Calculated properties

## ordered MnP<sub>0.5</sub>As<sub>0.5</sub>(010) (Pmc2<sub>1</sub>, no. 26), t<sub>film</sub> = 11.8 Å
DFT (PBEsol) results
surface energy: 2.20 J/m²

## LiCoAs(001) (P4/nmm, no. 129), t<sub>film</sub> = 18.2 Å
r2SCAN meta-GGA results
surface energy: 0.43 J/m²

## Ge<sub>2</sub>Sb<sub>2</sub>Te<sub>5</sub>(010) (Cm, no. 8), t<sub>film</sub> = 9.0 Å
optB88-vdW results
remark: doubtful
work function: 4.70 eV
measured: Ge2Sb2Te5 (metastable rock salt, Fm-3m): work function 5.1 eV (film, (111) face, laser photoemission)

## open-framework Si (Si24) (Cmcm), neutral Si vacancy (site 2 of 3), 36-atom cell
DFT (PBE) results
mean outward shift of the defect site's first shell of neighbours: -0.120 Å
largest shift of a host atom: 0.230 Å